r2SCAN run on InBi (P4/nmm), +1% uniaxial strain along [110] (remark: doubtful: the k-mesh, or the interpolation on it, may be too coarse) finished: D(E) averaged from about 0.2 eV below to about 0.2 eV above EF = 0.234 states/eV per atom, avg. Fermi velocity vF = 6.116 10⁵ m/s
PBEsol run on IrMo3 (Pm-3n, No. 223) finished: D(E) averaged from about 0.2 eV below to about 0.2 eV above EF = 1.176 states/eV per atom
r2SCAN run on Al2Lu3Y3N (Fmm2, No. 42) finished: D(E) averaged from about 0.2 eV below to about 0.2 eV above EF = 0.777 states/eV per atom, polycrystalline shear modulus in the Voigt-Reuss-Hill approximation = 47.19 GPa, E_Hill = 115.3 GPa, Poisson's ratio from the Hill-averaged bulk and shear moduli = 0.222, longitudinal sound velocity vl (polycrystalline) = 4.412 km/s, transverse wave speed cT in a polycrystalline solid = 2.638 km/s
r2SCAN run on Hf2Zr2C3N (R-3m, No. 166) finished: D(E) averaged from about 0.2 eV below to about 0.2 eV above EF = 0.136 states/eV per atom
r2SCAN run on NiMoV2 (P4/mmm, No. 123), under an applied pressure of 6 GPa finished: D(E) averaged from about 0.2 eV below to about 0.2 eV above EF = 1.204 states/eV per atom, avg. Fermi velocity vF = 2.486 10⁵ m/s
TM run on Zr4C2SbS (P-6m2, No. 187) finished: D(E) averaged from about 0.2 eV below to about 0.2 eV above EF = 0.337 states/eV per atom
r2SCAN run on ordered Nb3Al0.5Ga0.5 (Pm-3, No. 200), lattice parameters set to Nb6AlSn values finished: D(E) averaged from about 0.2 eV below to about 0.2 eV above EF = 1.426 states/eV per atom
LDA run on InFeRuNb (F-43m, No. 216) finished: D(E) averaged from about 0.2 eV below to about 0.2 eV above EF = 0.281 states/eV per atom, avg. Fermi velocity vF = 2.015 10⁵ m/s
r2SCAN run on MgTi2C (R-3m), +3.6% shear strain between [11-20] and [0001] finished: D(E) averaged from about 0.2 eV below to about 0.2 eV above EF = 0.462 states/eV per atom, avg. Fermi velocity vF = 3.192 10⁵ m/s, strain energy per atom = 0.465 meV atom⁻¹, σ_shear = 0.620 GPa
HSE06 run on SnMn3 (P6_3/mmc, No. 194), under an applied pressure of 6 GPa finished: D(E) averaged from about 0.2 eV below to about 0.2 eV above EF = 0.378 states/eV per atom, spin polarisation in the vicinity of the Fermi level = -29.97 %, largest local magnetic moment (spin contribution) = 3.514 μB [observed: SnMn3 (P63/mmc) at ambient pressure: ordered moment = 3 μB (for Mn, by neutron diffraction)]
r2SCAN run on MnNd2O4 (I4/mmm, No. 139), lattice parameters set to Nd2CuO4 values (remark: doubtful: a control may not isolate what it is meant to, or may not be quite as described) finished: D(E) averaged from about 0.2 eV below to about 0.2 eV above EF = 1.348 states/eV per atom, spin polarisation in the vicinity of the Fermi level = 83.39 %, largest local magnetic moment (spin contribution) = 4.182 μB
rev-vdW-DF2 run on Ru3Ni2 (Immm, No. 71) finished: D(E) averaged from about 0.2 eV below to about 0.2 eV above EF = 1.368 states/eV per atom
SOGGA11 run on Zr2AgNi3In2 (P-4m2) finished: D(E) averaged from about 0.2 eV below to about 0.2 eV above EF = 0.730 states/eV per atom
mBEEF run on LuTeSe2O (P4/nmm, No. 129) finished: D(E) averaged from about 0.2 eV below to about 0.2 eV above EF = 0.138 states/eV per atom
r²SCAN+rVV10 run on NiRu3Zr2 (R-3m, No. 166) finished: D(E) averaged from about 0.2 eV below to about 0.2 eV above EF = 1.052 states/eV per atom
PBEsol run on Ni3PtCo4 (C2/m, No. 12), ε_biax = -0.75% in the (100) plane finished: D(E) averaged from about 0.2 eV below to about 0.2 eV above EF = 1.129 states/eV per atom, spin polarisation in the vicinity of the Fermi level = -69.36 %, largest local magnetic moment (spin contribution) = 1.820 μB, strain energy per atom = 2.428 meV atom⁻¹, mean in-plane stress σ∥ (positive = tensile) = -4.001 GPa